HSE06 predicts that the (001) surface of KFeCl4 [P21/c] (4.9 Å film) has a VBM depth below vacuum of 8.48 eV.
r2SCAN gives the (100) surface of orthorhombic Ni5Al3 [Pbam, No. 55] (7.4 Å film) a mean nearest-neighbour (NN) spacing of 2.369 Å, a slab thickness between the outermost nuclei of 6.468 Å and a shortest interatomic contact of 2.345 Å.
PBEsol+DMFT predicts that cubic Rh7Co [Fm-3m, No. 225] (remark: not the ground state) has a maximum long-time d-shell magnetic moment in the paramagnetic phase of 1.076 μB and a largest unscreened (instantaneous) d-shell local moment of 1.750 μB.
HSE06 gives S substituting for P in Ba4Au2AsP [P2/m] (1 in 4) a calculated largest energy gap near the Fermi level of 1.048 eV and a calculated E_gap (HOMO-LUMO) of 0.000 eV.
PBEsol predicts that the neutral point defect V(Sc) in tetragonal ordered Sc0.5In0.5N [P-4m2, No. 115] (32-atom cell) has a total spin moment per cell of 3 μB and a max. atomic spin moment ms of 0.525 μB.
r2SCAN predicts that orthorhombic Ta4N3 [Fmmm, No. 69] has an average volume per atom of 11.8 A^3/atom.
HSE06+D3 predicts that a 2D slab of rhombohedral HfPt2S6 [R-3, No. 148] (2 layers) has a calculated band gap of 2.39 eV.
PBEsol predicts that GdPd2Ga3 [P6/mmm] has a lattice parameter a of 5.295 Å, a lattice parameter c of 4.232 Å, a volumetric mass density of 9.362 g/cc, a mean nearest-neighbour (NN) spacing of 2.685 Å and a mean nearest-neighbour (NN) distance of gallium for a coordination number of 8 of 2.629 Å.
LDA gives UAs [Pm-3m] a density of states within about 0.2 eV of the Fermi energy of 2.976 states/eV per atom, an average electron speed at the Fermi level of 1.361 10⁵ m/s, a spin polarization P close to the Fermi level of 75.71 % and a max. atomic spin moment ms of 2.164 μB. Experiment gives UAs (rock-salt, Fm-3m) an ordered moment of 1.93 μB (for U, neutron scattering).
r2SCAN gives the point defect Se(S) (site 1 of 2) in orthorhombic CdS [Pmmn, No. 59] (1 in 12) a lattice parameter a of 4.203 Å, a lattice parameter b of 12.92 Å, a lattice parameter c of 6.211 Å, a ⟨dNN⟩ (dopant site, 4-fold coordination) of 2.617 Å and a relative change in mean atomic volume of 1.422 %.
WC predicts that the neutral point defect V(Ge) (site 3 of 6) in monoclinic ordered Sn0.25Ge0.75 [C2/m, No. 12] (32-atom cell, Sn-rich) (remark: doubtful: it includes the strain energy of another functional's geometry) has a defect formation energy of 1.95 eV.
r2SCAN predicts that the (11-20) surface of CoAl3 [P-3m1] (8.4 Å film) has a calculated band gap of 0.00 eV.
r2SCAN predicts that Ta substituting for W in W2ReO9 [Cmmm] (1 in 4) has a lattice parameter a of 7.440 Å, a lattice parameter b of 12.79 Å, a lattice parameter c of 3.808 Å, a ⟨dNN⟩ (dopant site, 6-fold coordination) of 1.963 Å and a relative change in mean atomic volume of 1.144 %.
PBEsol gives the point defect Pb(Si) in CsCl-type FeSi (1 in 16) (remark: doubtful: the average over energy may be far from the value at the Fermi level itself, and can even change the other way) a density of states within about 0.4 eV of the Fermi energy of 0.553 states/eV per atom.
PBEsol gives the (100) surface of tetragonal Fe4Pt4Ni [I4/mmm, No. 139] (4.0 Å film) a density of states within about 0.2 eV of the Fermi energy of 1.255 states/eV per atom and a max. atomic spin moment ms of 2.987 μB.
HSE06 predicts that the (110) surface of tetragonal TiNi4 [I4/m, No. 87] (15.9 Å film) (remark: doubtful: it includes the strain energy of another functional's geometry) has a surface formation energy of 2.30 J m⁻².
r2SCAN predicts that the neutral point defect V(Hf) (next to 2 C and 4 N) in orthorhombic Hf3TaC2N2 [Cmmm, No. 65] (32-atom cell) has a mean outward NN displacement Δr around the defect of 0.125 Å and a largest host-atom relaxation distance of 0.148 Å.
PBEsol gives the point defect Cd(Ta) in double perovskite Sr2AlTaO6 [Fm-3m, No. 225] (1 in 4) (remark: doubtful: the moment doesn't fit the electron count, so bands are partly filled on this k-mesh) a calculated largest energy gap near the Fermi level of 3.481 eV and a calculated E_gap (HOMO-LUMO) of 0.000 eV.
HSE06 predicts that a (100)-oriented slab of BaAu3Ge (about 12 Å thick (on the ordered crystal's own axes), with Ag for the outermost Au) has a density of states within about 0.2 eV of the Fermi energy of 0.401 states/eV per atom.
PBEsol gives the (10-10) surface of trigonal Sc2Zr3N4 [P-3m1, No. 164] (11.1 Å film) a surface formation energy of 2.73 J m⁻².
r2SCAN predicts that triclinic Mg7CoGe6O21 [P-1, No. 2] (close pair) has a total spin moment per cell of 2 μB and a max. atomic spin moment ms of 0.796 μB.
r2SCAN+rVV10 gives triclinic Ti2Pt2Se3STe4 [P1, No. 1] a density of states within about 0.4 eV of the Fermi energy of 0.230 states/eV per atom and a ΔE_mix vs. Cm TiPtSe2Te2 and Cm TiPtS2Te2 of -4.503 meV/atom.
r2SCAN gives the (0001) surface of hexagonal Pt2Te [P6_3/mmc, No. 194] (8.7 Å film) a mean nearest-neighbour (NN) spacing of 2.626 Å, a slab thickness between the outermost nuclei of 7.189 Å and a shortest interatomic contact of 2.603 Å.
HSE06 gives the (110) surface of orthorhombic CaPtZn3 [Cmcm, No. 63] (10.3 Å film) a work function φ of 3.95 eV.
PBEsol gives a neutral La vacancy in LaFeSi3 [I4mm] (25-atom cell) (remark: doubtful: the average over energy may be far from the value at the Fermi level itself, and can even change the other way) a density of states within about 0.4 eV of the Fermi energy of 0.577 states/eV per atom.
HSE06 predicts that Mn substituting for Au in Nb3Au2 [I4/mmm] (1 in 10) has a density of states within about 0.4 eV of the Fermi energy of 0.488 states/eV per atom, a spin polarization P close to the Fermi level of -2.18 %, a total spin moment per cell of 4.4 μB and a max. atomic spin moment ms of 4.251 μB.
r2SCAN predicts that the (100) surface of tetragonal AuCu8 [I4/mmm, No. 139] (11.6 Å film) has a mean nearest-neighbour (NN) spacing of 2.482 Å, a slab thickness between the outermost nuclei of 10.09 Å and a shortest interatomic contact of 2.423 Å.
PBEsol predicts that orthorhombic Mo12PtSi3 [Pmmm, No. 47] has a density of states within about 0.4 eV of the Fermi energy of 0.519 states/eV per atom.
r2SCAN predicts that the (100) surface of tetragonal YZnSbO [P4/nmm, No. 129] (4.0 Å film) has a mean nearest-neighbour (NN) spacing of 2.323 Å, a slab thickness between the outermost nuclei of 3.167 Å and a shortest interatomic contact of 2.108 Å.
mBEEF predicts that the (010) surface of orthorhombic HfRuSi [Pnma, No. 62] (4.0 Å film) has a work function φ of 4.47 eV.
EV93 predicts that beta-MgMoO4 has a calculated largest energy gap near the Fermi level of 3.788 eV and a calculated E_gap (HOMO-LUMO) of 3.788 eV. In the lab, MgMoO4 (C2/m) shows an optical gap of 4.97 eV (the energy at which the edge's Urbach tails converge, from 100 to 500 K, by optical absorption, on a single crystal).
rev-vdW-DF2 predicts that a 2D slab of monoclinic NaTaOCl4 [C2/m, No. 12] (2 layers) (remark: doubtful: the cells may differ in a second way, such as a distortion that only some of them made, so their differences needn't come from the stated change) has a VBM depth below vacuum of 8.05 eV.